crystal, space group, system, observed, theory, remark, result
Pd2GeSi, P21/m, -, -, DFT-PBE, -, calculated density 8.207 g/cm^3; nearest-neighbor distance averaged over all atoms 2.479 Å; a-axis lattice constant 5.722 Å; lattice constant b 3.519 Å; c-axis lattice parameter 6.301 Å; lattice parameter β (conventional cell) 90.02 deg
Hf2TiS4Se2, P-3m1, -, -, optB88-vdW, doubtful: it includes the strain energy of another functional's geometry, formation energy from the elements -1.53 eV per atom
Ni4CoFe5, C2/m, -, -, EAM (force field), -, bulk elastic modulus 139 GPa
cubic barium stannate, Pm-3m, "+1% [001] uniaxial strain, lateral dimensions fixed", "unstrained BaSnO3 (perovskite, Pm-3m): band gap = 3.1 eV", GLLB-SC, -, computed bandgap energy 2.74 eV
Hf2ZrS6, C2/m, +1% biaxial strain in the (001) plane, -, DFT-PBEsol, -, harmonic mean of the directional hole effective masses 0.637 m_0
TaSiCSn, Pmm2, at 10 GPa, -, DFT-PBE, -, density of states within about 0.2 eV of the Fermi energy 0.486 states/eV per atom
Sn2CdZnO6, R3, -, -, DFT-PBEsol, -, electron effective mass 0.17 m_0
CuO (cupric oxide), P4/nmm, with the lattice vectors of SnO, -, hybrid DFT (HSE06), -, computed bandgap energy 0.00 eV
Au4Y3, R-3, -, "a = 13.366, c = 5.964 Å (296 K, X-ray diffraction)", DFT (r2SCAN), -, calculated density 11.20 g/cm^3; nearest-neighbor distance averaged over all atoms 2.901 Å; a-axis lattice constant 13.42 Å; c-axis lattice parameter 6.016 Å; mean first-shell distance ⟨R⟩ for the Au site 3.155 Å
FeMgO3, R-3, -2% uniaxial strain parallel to [0001], -, DFT-PBEsol, -, net magnetization 0.40 μB/atom
NbW3Te8, Pmm2, -, -, r2SCAN+rVV10, -, calculated density 8.816 g/cm^3; nearest-neighbor distance averaged over all atoms 2.734 Å; a-axis lattice constant 3.584 Å; lattice constant b 14.11 Å; c-axis lattice parameter 6.201 Å; average distance from the Te site to its 3 nearest neighbors 2.746 Å
ZnGeN2 (zinc germanium nitride), R3m, +1% uniaxial strain parallel to [0001], unstrained ZnGeN2 (Pna21): volume = 11.40 Å³/atom (diffraction), DFT-PBEsol, -, V/N 11.6 Å³/atom
InS (indium monosulfide), -, "two-dimensional (2D) nanosheet, uniaxial Δa/a0 = +2.4%, with a the shortest lattice vector", -, DFT-PBEsol, doubtful, harmonic mean of the directional hole effective masses 3.337 m_0
SnPbCs2Cl6, P4/m, -1% uniaxial strain parallel to [110], -, DFT-PBEsol, -, c-axis lattice parameter 5.636 Å; calculated density 4.002 g/cm^3; nearest-neighbor distance averaged over all atoms 2.927 Å; shortest bond length from Cl to its first coordination sphere 2.752 Å; d_max from Cl to its first coordination shell 2.835 Å; mean strain normal to the load axis 0.178 %
NiO, Fm-3m, at 20 GPa, "NiO (Fm-3m): highest zone-centre phonon = 399 cm⁻¹ (at room temperature, by infrared reflectivity, on a single crystal)", rigid-ion Morse (force field), without LO-TO splitting, top zone-centre optical mode 453 cm⁻¹
AlInO3, R3m, -, -, WC, -, harmonic mean of the directional hole effective masses 4.243 m_0
TaGa, Cmmm, -, -, rSCAN, -, density of states within about 0.2 eV of the Fermi energy 0.357 states/eV per atom; mean magnitude of the group velocity on the Fermi surface 6.085 10⁵ m/s
Hf3N2, R3m, -0.8% (10-10) biaxial strain, -, CHGNet 0.3.0 (machine-learned potential), -, ΔE vs. the undeformed cell 1.178 meV per atom; mean in-plane normal stress in the tension-positive convention -1.558 GPa
1T-tantalum diselenide, -, with the lattice vectors of HfSe2, -, PBE+D3(BJ), -, density of states within about 0.2 eV of the Fermi energy 0.742 states/eV per atom; mean magnitude of the group velocity on the Fermi surface 3.874 10⁵ m/s; modulus of rigidity (Hill average) 23.21 GPa; E_VRH 51.31 GPa; elastic stiffness constant C11 83.38 GPa; elastic stiffness constant C12 8.21 GPa
Ga7P6As, Imm2, +1% uniaxial strain parallel to [100], -, GFN1-xTB (tight binding), -, V/N 22.8 Å³/atom
bilayer iridate Ir2Sr3O7, Ccce, "+2% [100] uniaxial strain, lateral dimensions fixed", -, SevenNet-l3i5 (machine-learned potential), -, ΔE vs. the undeformed cell 2.922 meV per atom; uniaxial stress σ (positive in tension) 3.397 GPa
GeSi2N4, P2_1/m, +0.5% uniaxial strain parallel to [001], -, SevenNet-0 (machine-learned potential), -, V/N 11.3 Å³/atom
HfSi4C5, I-4, -, -, GFN1-xTB (tight binding), -, electron effective mass 2.89 m_0
SnInRh2La, I4mm, -, -, DFT-PBE, -, density of states within about 0.2 eV of the Fermi energy 0.589 states/eV per atom
ordered FeS0.5Se0.5, P4/nmm, +3% (001) biaxial strain, -, r2SCAN+rVV10, doubtful, density of states within about 0.2 eV of the Fermi energy 0.586 states/eV per atom
PtFeB, Fmmm, with the lattice vectors of FeCoB, -, DFT-PBE, -, net magnetization 0.56 μB/atom
Mn2Cd4Se3Te3, Pm, -2.4% (001) biaxial strain, -, DFT-PBE, -, d_max from Te to its first coordination shell 2.829 Å; out-of-plane strain normal to (001) 2.101 %
AlGa2As3, I-4m2, -, -, DFT-PBE, -, V/N 23.7 Å³/atom
NiCo2Ru2Si10, Cm, -, -, DFT-PBEsol, -, shortest bond length from Co to its first coordination sphere 2.277 Å; d_max from Co to its first coordination shell 2.361 Å
Sc2MgC2, P-6m2, -, -, DFT (LDA), doubtful; without LO-TO splitting, top zone-centre optical mode 617 cm⁻¹
Zr2Ba3S4Te3, I4mm, at 6 GPa, -, DFT-PBE, -, a-axis lattice constant 4.948 Å; c-axis lattice parameter 28.09 Å; calculated density 5.340 g/cm^3; nearest-neighbor distance averaged over all atoms 2.709 Å; shortest bond length from Zr to its first coordination sphere 2.312 Å; d_max from Zr to its first coordination shell 2.657 Å
Ru2Co, Fmmm, -, -, DFT-PBEsol, -, formation energy from the elements 0.49 eV per atom